Q: What does DFT-HSE06 give for BaZnOS in P3m1?
A: The calculated band gap is 3.55 eV.
In the lab, BaZnOS (Cmcm) shows a band gap of 3.9 eV (powder, diffuse reflectance).

Task: estimate the HLE16 result for SrY₂F₈ in C2/m ([001] axis strained by -1.5%, remaining dimensions unchanged).
Answer: calculated smallest direct gap 8.316 eV

Task: estimate the DFT (LDA) result for HfCo₃B in Pm3̄m.
Answer: shear modulus (Hill average) 118.2 GPa, Young's modulus (Hill average) 307.2 GPa, elastic constant C11 497.7 GPa, elastic constant C12 134.9 GPa, elastic constant C44 88.12 GPa and Poisson's ratio (Hill average) 0.300

Task: estimate the DFT-HSE06 result for KAgSe in P6₃/mmc.
Answer: energy of formation -0.81 eV/atom

Task: estimate the DFT (LDA) result for La₂PtSn₃ in Imm2 (remark: doubtful: it includes the strain energy of another functional's geometry).
Answer: energy of formation -0.77 eV/atom

Task: estimate the DFT-r2SCAN result for L12 Fe3Ga in Pm-3m (+1% biaxial strain in the (001) plane).
Answer: volume 12.1 Å³/atom
In the lab, unstrained Fe3Ga (Pm-3m) shows a volume of 12.45 Å³/atom (diffraction).

Q: What does DFT-PBEsol give for CaCdCu₄O₆ in Pmm2 (+3% (100) biaxial strain) (remark: without LO-TO splitting)?
A: The top optical phonon is 588 cm-1.

Task: estimate the SCAN result for Ca₄TeSe₃ in Pm3̄m (remark: doubtful: it includes the strain energy of another functional's geometry).
Answer: energy of formation -2.13 eV/atom

Task: estimate the r²SCAN+rVV10 result for CoMo3 in Immm (+1% uniaxial strain along [001], other dimensions held).
Answer: density of states within about 0.2 eV of the Fermi level 0.741 states/eV per atom, mean Fermi velocity 4.572 10⁵ m/s, spin polarisation near the Fermi level 6.58 %, largest spin moment on one atom 1.867 μB, energy relative to the unstrained cell 1.561 meV/atom and uniaxial stress, positive in tension 3.563 GPa

Task: estimate the DFT-PBEsol result for PbGe₃Se₂Te₂ in Cm (remark: without LO-TO splitting).
Answer: top optical phonon 173 cm-1

Task: estimate the DFT-HSE06 result for CsHgBiF₆ in P312 (remark: doubtful).
Answer: mean electron mass 6.41 m_e

Task: estimate the DFT-HSE06 result for ZnScZr₂ in P4mm (remark: doubtful: it includes the strain energy of another functional's geometry).
Answer: energy of formation -0.16 eV/atom